{"compound": "monoclinic InSrF5", "space_group": "No. 15", "method": "r²SCAN", "rms displacement of F along the a axis at 298 K [angstrom]": 0.169, "b-axis RMS displacement of F at 298 K [angstrom]": 0.166, "root-mean-square displacement of fluorine along the c axis at 298 K [angstrom]": 0.175}
{"compound": "monoclinic Sc4YLa3O12", "space_group": "No. 6", "system": "at 600 K", "method": "r²SCAN", "single-grain lattice thermal conductivity κl (a axis, 100 nm grain) [W/m·K]": 1.9, "κL along b in a single 100 nm grain [W/m·K]": 1.8, "lattice thermal conductivity κL of an individual 100 nm crystallite along the c axis [W/m·K]": 1.7}
{"compound": "Ca4Sb2Te", "space_group": "I-42d", "method": "r2SCAN+rVV10 and r2SCAN", "mean LO phonon frequency ωLO [meV]": 25}
{"compound": "orthorhombic Ga2Sr3N4", "space_group": "No. 52", "method": "r²SCAN", "remark": "without LO-TO splitting", "top zone-centre optical mode [cm-1]": 640}
{"compound": "hexagonal Ag2Pd3Sr", "space_group": "No. 191", "method": "r²SCAN", "median phonon energy weighted by contribution to the resistivity at 77 K [meV]": 7.1}
{"compound": "monoclinic SnMn2S6", "space_group": "No. 12", "system": "at 600 K", "method": "r2SCAN+rVV10", "phonon frequency below which 50% of the heat is carried [cm-1]": 65, "phonon frequency below which 90% of the heat is carried [cm-1]": 144}
{"compound": "CaYAgSe3", "space_group": "P21/m", "method": "HSE06 + spin-orbit coupling", "intrinsic Seebeck coefficient at 900 K with DOS scattering [μV K⁻¹]": -710}
{"compound": "trigonal ZrSrTeO6", "space_group": "No. 163", "system": "holes in the valence band", "method": "HSE06 + spin-orbit coupling", "peak thermoelectric power factor per relaxation time at 300 K [×10¹⁰ W/(m K² s)]": 11, "peak thermoelectric power factor per relaxation time at 600 K [×10¹⁰ W/(m K² s)]": 15, "peak thermoelectric power factor per relaxation time at 900 K [×10¹⁰ W/(m K² s)]": 16}
{"compound": "triclinic Ni9CuO10", "space_group": "No. 2", "system": "at 600 K", "method": "r2SCAN+U", "phonon frequency below which 50% of the heat is carried [cm-1]": 94, "phonon frequency below which 90% of the heat is carried [cm-1]": 230}
{"compound": "monoclinic WF5", "space_group": "No. 15", "method": "r2SCAN+U+rVV10 and HSE06", "strongest infrared line wavenumber [cm-1]": 659, "IR intensity of the most intense mode [km/mol]": 475, "infrared intensity sum [km/mol]": 1654, "maximum polar-mode LO frequency ωLO [cm-1]": 752}
{"compound": "rhombohedral Bi3O3S", "space_group": "No. 148", "method": "HSE06 + spin-orbit coupling", "undoped electrical conductivity over relaxation time at 300 K [×10¹⁸ per Ω m s]": 47, "undoped electrical conductivity over relaxation time at 600 K [×10¹⁸ per Ω m s]": 53, "undoped electrical conductivity over relaxation time at 900 K [×10¹⁸ per Ω m s]": 57}
{"compound": "CoSbS", "space_group": "Pbca", "system": "at 300 K", "method": "r²SCAN", "a-axis phonon thermal conductivity κph [W/m·K]": 16, "b-axis lattice thermal conductivity [W/m·K]": 17, "κph ∥ c [W/m·K]": 13, "experiment": "thermal conductivity 7.86 W/(m K) (polycrystal, 98% dense, 300 K, laser flash with DSC heat capacity)"}